Calculated properties

formula & symmetry & system & functional & remark & volume [Å³ per atom] & experiment \\
\hline
ZrFe6Ge6 & P6/mmm & - & DFT-PBE & - & 13.8 & volume = 13.59 Å³/atom (diffraction) \\
monoclinic AlNbO$_{4}$ & P2$_{1}$/c & pressurized to 3 GPa & PW91 & - & 9.5 & - \\
chalcopyrite CuGaSe2 & I-42d & +1% uniaxial strain along [110] & DFT-PBEsol & - & 21.6 & unstrained CuGaSe2 (I-42d): volume = 21.76 Å³/atom (293 K, diffraction) \\
orthorhombic Au$_{2}$InAs & Pmn2$_{1}$ & - & DFT (LDA) & - & 19.4 & - \\
HfN & F-43m & +1.2% biaxial strain in the (001) plane & PW91 & - & 15.0 & unstrained HfN (Fm-3m): volume = 11.53 Å³/atom (diffraction) \\
orthorhombic CoPtPdRu & Pmmm & - & DFT-PBE & - & 14.1 & - \\
monoclinic YGa$_{2}$AlN$_{4}$ & Pm & -2.4% biaxial strain parallel to (001) & PET-OMat-S (machine-learned potential) & - & 12.6 & - \\
orthorhombic BiSeCl & Pnma & - & PBE+D3(BJ) & - & 27.5 & - \\
Li2S3 & Cmc21 & - & DFT-r2SCAN & - & 18.9 & - \\
6H-SiC & P63mc & started as P63mc (form 2) & Vashishta (force field) & - & 10.3 & volume = 10.36 Å³/atom (6-layer polytype, diffraction) \\
monoclinic Hf$_{2}$Ti$_{3}$Mo$_{3}$N$_{8}$ & Pm & - & DFT-PBE & - & 10.5 & - \\
tetragonal Hf$_{2}$HgN$_{2}$ & P4mm & - & DFT-PBEsol & - & 18.0 & - \\
c-BN & - & - & DFT-r2SCAN & - & 5.9 & volume = 5.91 Å³/atom (diffraction) \\
hexagonal LaI$_{3}$ & P6$_{3}$/m & - & DFT-PBE & - & 41.5 & - \\
trigonal ordered InSe$_{0.75}$S$_{0.25}$ & P3m1 & - & PET-OMat-S+D3(BJ) (machine-learned potential) & - & 28.7 & - \\
tetragonal BaCaHf$_{2}$O$_{6}$ & P4/mmm & pressurized to 3 GPa & PET-MAD-S 1.6 (machine-learned potential) & - & 13.8 & - \\
MgMn2F10 & C2 & - & PBE+U & - & 13.4 & - \\
cubic perovskite TlCdCl$_{3}$ & - & - & PET-OMAD-S (machine-learned potential) & - & 27.1 & TlCdCl3 (Pnma): volume = 26.44 Å³/atom (diffraction) \\
trigonal ordered In$_{0.25}$Ga$_{0.75}$Se & P3m1 & - & PBE+D3(BJ) & - & 25.6 & - \\
ordered PbS0.25Se0.25Te0.5 & P2/m & - & DFT-PBE & - & 31.8 & - \\
Au2ClBr & Amm2 & - & DFT-PBEsol & - & 20.8 & - \\
monoclinic ordered Mg$_{0.4}$Zn$_{0.6}$O & Cm & +1.2% biaxial strain parallel to (001) & rigid-ion Morse (force field) & - & 11.9 & - \\
rhombohedral ordered AlP$_{0.2}$As$_{0.8}$ & R3m & +1% biaxial strain parallel to (0001) & DFT-PBEsol & - & 22.7 & - \\
cubic Li$_{2}$RhAl & F-43m & uniaxial [110] strain of +3.6% & DFT-PBEsol & - & 13.3 & unstrained Li2RhAl (F-43m): volume = 13.57 Å³/atom (diffraction) \\
trigonal Sc$_{3}$BN$_{4}$ & P3m1 & - & DFT-PBE & - & 12.7 & - \\
tetragonal Mg$_{2}$CdZnO$_{4}$ & I4/mmm & - & MACE-MPA-0 (machine-learned potential) & - & 10.9 & - \\
monoclinic NbS$_{2}$Cl$_{2}$ & C2/m & - & MACE-MPA-0+D3(BJ) (machine-learned potential) & - & 21.7 & volume = 21.75 Å³/atom (diffraction) \\
rhombohedral AgCu$_{2}$Al & R3m & pressurized to 3 GPa & DFT-r2SCAN & - & 13.4 & - \\
trigonal Cd$_{3}$Se$_{2}$Te & P3m1 & 17% unlike-species pairs, P3m1 ordering & DFT-r2SCAN & - & 31.0 & - \\
orthorhombic CsSnClI$_{2}$ & Pmmm & - & PET-OMat-S (machine-learned potential) & - & 44.1 & - \\
barium titanium molybdenum oxide Ba2TiMoO6 & Fm-3m, No. 225 & - & SevenNet-l3i5 (machine-learned potential) & - & 13.6 & - \\
MgZnAs2O7 & C2/m & C2 order with 67% unlike pairs & DFT-PBEsol & doubtful: the cells may differ in a second way, such as a distortion that only some of them made, so their differences needn't come from the stated change & 11.8 & - \\